Calculations on Ag3Ti2 (P4/nmm, tetragonal) with PET-OMat-S (machine-learned potential) yield a volume of 17.2 Å³/atom.

Calculations on Co2BaH6 (P6/mmm, hexagonal) with r²SCAN yield a volume of 9.8 Å³/atom.

With r²SCAN, we obtain for orthorhombic antiperovskite Sr3SiO a volume of 25.8 Å³/atom. Measurements on it find a volume of 25.54 Å³/atom (diffraction).

With MACE-MPA-0 (machine-learned potential), we obtain for Cr5NiTe8 (P2/m) (-1% biaxial strain in the (001) plane) a volume of 23.7 Å³/atom.

With rev-vdW-DF2, we obtain for Sb2Ga2Se3Te3 (P2/m, monoclinic) a volume of 27.5 Å³/atom.

With r²SCAN+rVV10, we obtain for NiV4Nb (F-43m, cubic) a volume of 13.8 Å³/atom.

Calculations on Ni9MoAs2 (P4/mmm, tetragonal) (under biaxial strain of +1.2% in the (110) plane) with SevenNet-l3i5 (machine-learned potential) yield a volume of 11.6 Å³/atom.

With SevenNet-0 (machine-learned potential), we obtain for Nb3Ta3HfC7 (R3m, rhombohedral) a volume of 11.5 Å³/atom.

With MS-PBEl, we obtain for Au2VNb2 (I4/mmm, tetragonal) a volume of 16.6 Å³/atom.

With r²SCAN, we obtain for Ti3Ni4Ge4 (Immm) (+1% biaxial strain in the (001) plane) a volume of 13.9 Å³/atom.

With rev-vdW-DF2, we obtain for PbTiC2 (P3m1, trigonal) a volume of 17.1 Å³/atom.

Calculations on Pd2PtFeMn2 (P4mm, tetragonal) (uniaxial [110] strain of +1.5%) with r²SCAN (remark: not the ground state) yield a volume of 14.7 Å³/atom.